formula & symmetry & case & functional & remark & result & lab value \\
\hline
anti-CdI2-type Ti2O & P-3m1 & W substituting for Ti, 12.5% W & GFN1-xTB (tight binding) & - & DOS near E$_F$ (about ±0.4 eV) 2.026 states/eV per atom & - \\
LaGa$_2$ & P6/mmm, No. 191 & neutral oxygen in an interstitial position, 24-atom cell & DFT (PBEsol) & - & DOS near E$_F$ (about ±0.4 eV) 0.476 states/eV per atom & - \\
La$_2$GaAl$_2$As & Imm2, No. 44 & - & DFT (PBE) & doubtful: it includes the strain energy of another functional's geometry & ΔE$_f$ -0.74 eV/atom & - \\
LaCuOSe & P4/nmm & P substituting for Se, 1 in 8 & DFT (PBE) & - & calculated largest spacing between adjacent energy levels near the Fermi level 1.447 eV; calculated energy of the lowest unoccupied state relative to the highest occupied state 0.000 eV & undoped LaCuOSe (ZrCuSiAs type, P4/nmm): band gap 2.8 eV \\
InAl2P3 & Imm2 & neutral Al-on-In antisite, 30-atom cell, from the pure elements & PBE+D3 & doubtful: it includes the strain energy of another functional's geometry & energy of formation -0.73 eV & - \\
PdTeSe(11$\bar{2}$0) slab & P3m1, No. 156 & 9.8 Å film & DFT (PBE) & - & average nearest-neighbor distance 2.534 Å; geometric slab thickness excluding atomic radii 7.584 Å; closest atom–atom distance 2.470 Å & - \\
Na$_2$PtH$_6$(1 1 1) slab & Fm$\bar{3}$m, No. 225 & 12.5 Å film & r2SCAN meta-GGA & - & geometric slab thickness excluding atomic radii 10.32 Å; closest atom–atom distance 1.635 Å & - \\
ZrFe$_6$SiGe$_5$ & P$\bar{6}$m2, No. 187 & - & MACE-MPA-0 (machine-learned potential) & - & ΔE$_f$ -0.31 eV/atom & - \\
InAlSb2 & P-4m2 & neutral Sb-on-In antisite, 32-atom cell, from the pure elements & DFT (PBEsol) & - & energy of formation 1.46 eV & - \\
InAl$_2$GaSe$_6$ & Cm, No. 8 & freestanding sheet, 2 layers & HSE06@PBE & doubtful & IP 6.28 eV & - \\
Hf$_2$ZrCN$_2$ & P3m1, No. 156 & neutral vacant hafnium site (next to 3 C and 3 N), 24-atom cell, from the pure elements & RPBE & doubtful: it includes the strain energy of another functional's geometry & energy of formation 4.32 eV & - \\
HfO2 & P42/nmc & N substituting for O, under +1% of biaxial strain in the (001) plane, 6.25% N & HSE06@PBE & - & calculated largest spacing between adjacent energy levels near the Fermi level 3.320 eV; calculated energy of the lowest unoccupied state relative to the highest occupied state 1.752 eV; net spin magnetic moment per cell 1 μ_B; maximum site-projected spin moment 0.228 μ_B & undoped HfO2 (P21/c): band gap 5.9 eV \\
Hf2Zr4TiNbO16 & Imm2 & - & WC & - & maximum site-projected spin moment 0.370 μ_B & - \\
hcp Pd & P63/mmc & (10-10) surface, 11.8 Å film & DFT (PBEsol) & - & average nearest-neighbor distance 2.688 Å; geometric slab thickness excluding atomic radii 9.765 Å; closest atom–atom distance 2.680 Å & - \\
CaGeSi(11$\bar{2}$0) slab & R3m, No. 160 & 7.8 Å film & r2SCAN meta-GGA & - & specific surface energy 1.04 J/m² & - \\
Li2GeO3 & Cmc21 & (110) surface, 4.8 Å film & DFT (PBE) & - & conduction band minimum below the vacuum level 2.45 eV & - \\